{"formula": "LuAlZrO5", "sg": "Amm2, orthorhombic", "case": "P = 6 GPa", "xc": "DFT-PBEsol", "atomic volume [Å³/atom]": 12.6}
{"formula": "Pb2CoHgO4", "sg": "P4/mmm", "xc": "DFT-PBEsol", "atomic volume [Å³/atom]": 16.2}
{"formula": "ordered Hf0.6Ti0.4N", "sg": "C2/m, monoclinic", "case": "under biaxial strain of -0.75% in the (100) plane", "xc": "DFT-PBE", "atomic volume [Å³/atom]": 10.9}
{"formula": "Fe2Ni3", "sg": "I4/mmm, tetragonal", "xc": "EAM (force field)", "atomic volume [Å³/atom]": 11.2}
{"formula": "ordered Ta0.5Nb0.5N", "sg": "Imm2, orthorhombic", "xc": "RPBE", "atomic volume [Å³/atom]": 11.1}
{"formula": "Au3Ga3Sb2", "sg": "Pmm2", "xc": "PET-OMAD-S (machine-learned potential)", "atomic volume [Å³/atom]": 22.1}
{"formula": "Ni4SeTe3", "sg": "P-3m1", "case": "P-3m1 order with 25% unlike pairs", "xc": "AM05", "atomic volume [Å³/atom]": 17.3}
{"formula": "Ba2ZrHfO6", "sg": "P4/mmm, tetragonal", "xc": "DFT (LDA)", "atomic volume [Å³/atom]": 14.1}
{"formula": "NbV3Se8", "sg": "C2/m, monoclinic", "xc": "DFT-r2SCAN", "atomic volume [Å³/atom]": 20.4}
{"formula": "Cd2Zn3S3Te2", "sg": "R3m, rhombohedral", "xc": "Stillinger-Weber (force field)", "atomic volume [Å³/atom]": 25.0}
{"formula": "ordered ZrBr2.5Cl1.5", "sg": "P1, triclinic", "xc": "PBE+D3(BJ)", "atomic volume [Å³/atom]": 30.8}
{"formula": "W2Ag", "sg": "Fmmm, orthorhombic", "case": "+0.75% [100] uniaxial strain", "xc": "EAM (force field)", "atomic volume [Å³/atom]": 16.9}
{"formula": "4H-SiC", "sg": "P63mc, hexagonal", "case": "-0.5% [0001] uniaxial strain", "experimental value": "unstrained SiC (R3m): volume 10.33 Å³/atom (diffraction)", "xc": "DFT-r2SCAN", "atomic volume [Å³/atom]": 10.3}
{"formula": "Cu2HgSiTe4", "sg": "Aem2, orthorhombic", "xc": "DFT-r2SCAN", "atomic volume [Å³/atom]": 28.1}
{"formula": "beta-quartz GeO2", "experimental value": "GeO2 (P42/mnm): volume 9.22 Å³/atom (diffraction)", "xc": "DFT-PBEsol", "atomic volume [Å³/atom]": 16.7}
{"formula": "ordered Sc0.8Al0.2N", "sg": "C2/m, monoclinic", "xc": "SevenNet-l3i5+D3(BJ) (machine-learned potential)", "atomic volume [Å³/atom]": 10.7}
{"formula": "4H-ZnS", "experimental value": "volume 19.81 Å³/atom (4-layer polytype, diffraction)", "xc": "DFT-PBE", "atomic volume [Å³/atom]": 20.1}
{"formula": "Se", "sg": "Pmma, orthorhombic", "case": "under biaxial strain of -1.5% in the (001) plane", "experimental value": "unstrained Se (P21/c): volume 29.81 Å³/atom (299 K, diffraction)", "xc": "r2SCAN+D3(BJ)", "atomic volume [Å³/atom]": 23.3}
{"formula": "Ga2Al2Sb3As", "sg": "R3m, rhombohedral", "xc": "PET-OMAD-S (machine-learned potential)", "atomic volume [Å³/atom]": 27.4}
{"formula": "AgO", "sg": "P42/mmc", "case": "-0.75% biaxial strain in the (001) plane", "experimental value": "unstrained AgO (C2/c): volume 13.33 Å³/atom (diffraction)", "xc": "DFT (LDA)", "atomic volume [Å³/atom]": 13.7}
{"formula": "rutile MgF2", "sg": "P42/mnm, tetragonal", "case": "-0.8% [110] uniaxial strain", "experimental value": "unstrained MgF2 (P42/mnm): volume 10.88 Å³/atom (diffraction)", "xc": "vdW-DF-C09", "atomic volume [Å³/atom]": 11.0}
{"formula": "ordered ZnS0.5Se0.5", "sg": "P3m1, trigonal", "case": "under biaxial strain of +4.5% in the (0001) plane", "xc": "DFT-PBEsol", "atomic volume [Å³/atom]": 22.1}
{"formula": "LiGaO2", "sg": "Pna21", "experimental value": "volume 10.75 Å³/atom (diffraction)", "xc": "MACE-MPA-0 (machine-learned potential)", "atomic volume [Å³/atom]": 11.3}
{"formula": "SiO2", "sg": "Pccn, orthorhombic", "experimental value": "SiO2 (P3221): volume 12.55 Å³/atom (diffraction)", "xc": "Vashishta (force field)", "atomic volume [Å³/atom]": 13.5}